Simulation summary

r2SCAN+D3(BJ) predicts that HfSSe (space group P3m1) ((0001) biaxial strain, ε_∥ = -2.4%, ε_⊥ = 0) has a lowest optical-branch frequency at the BZ center (negative for an imaginary mode) of 20.15 1/cm.
DFT-HSE06 predicts that intermetallic LaPb3 (space group R-3m) has a volume of 30.1 Å³ per atom. In the lab, LaPb3 (Pm-3m) shows a volume of 29.52 Å³/atom (diffraction).
PET-OMAD-S (machine-learned potential) gives intermetallic W3Ta (space group Pm-3n) (remark: without LO-TO splitting) a highest Γ-point phonon frequency of 214 1/cm.
DFT (LDA) gives BaRuSb (barium ruthenium antimonide) (space group P4/nmm) (remark: doubtful: it includes the strain energy of another functional's geometry) an enthalpy of formation of -0.45 eV/atom.
DFT-HSE06 predicts that intermetallic AgAl4 (space group R-3m) (+2% strain applied along the [11-20] axis) has a volume of 16.7 Å³ per atom.
DFT-PBEsol predicts that Rb5AuO2Te (space group P4/mmm) (remark: doubtful) has a m_h* (harmonic average over directions) of 1.971 m_0.
HSE03+SOC gives BaTaO3 (barium tantalum oxide) (space group Pm-3m) a density of electronic states g(E) within roughly 0.2 eV on either side of the Fermi level of 0.202 states/eV per atom.
LDA+SOC predicts that La3AlO (lanthanum aluminum oxide) (space group Pm-3m) ([110], [001] shear strain component = +2.25%) has a density of electronic states g(E) within roughly 0.2 eV on either side of the Fermi level of 0.660 states/eV per atom.
PET-OMat-S (machine-learned potential) gives VCuAs (vanadium copper arsenide) (space group P4/nmm) an enthalpy of formation of -0.22 eV/atom.
optB88-vdW gives Mg2AuAs (magnesium gold arsenide) (space group Fm-3m) a polycrystalline P-wave velocity of 3.937 km/s, a S-wave velocity of the polycrystalline material of 2.009 km/s and a Debye temperature Θ_D from the average sound velocity of 251.7 K.
SOGGA11-X predicts that MgV2S6 (space group C2/m) (+3% biaxial strain in the (001) plane) has a computed minimum direct band gap of 3.228 eV.
DFT-r2SCAN gives Zr3PbO8 (space group I-42m) a volume of 11.7 Å³ per atom.